Calculated properties

Within r2SCAN+rVV10, BiMnK [P4/nmm] (remark: or more) is found to have an effective hole mass mh* along the direction of largest mass of 50 m_0. VMnTe2 [R-3m] was studied in DFT-HSE06, where its computed minimum direct band gap equals 1.86 eV. Within r2SCAN+rVV10, Os2CaSi2 [I4/mmm] is found to have a density of 9.41 g/cm3, an atomization energy per atom of 6.37 eV/atom and an electronic density of states at the Fermi level N(EF) of 0.43 per eV per atom. Within r2SCAN+rVV10, Be2Zr [P6/mmm] is found to have a magnetization M of 0.0 μB per atom. rutile MgF2 [P4_2/mnm] was studied in PBE0, where its computed VBM–CBM gap equals 10.2 eV. In the lab, it shows a band gap of 12.4 eV (reflectance). SnInLiTe4 [I-4] was studied in DFT-HSE06, where its computed minimum direct band gap equals 1.89 eV. Within DFT-r2SCAN, BaSi3 [P6_3/mmc] is found to have a density of 3.92 g/cm3, a formation energy with respect to competing phases of 116 meV atom⁻¹, an atomization energy per atom of 4.24 eV/atom and an electronic density of states at the Fermi level N(EF) of 0.34 per eV per atom. Within DFT-HSE06, BaGa2Te4 [Cccm] is found to have a computed VBM–CBM gap of 1.2 eV.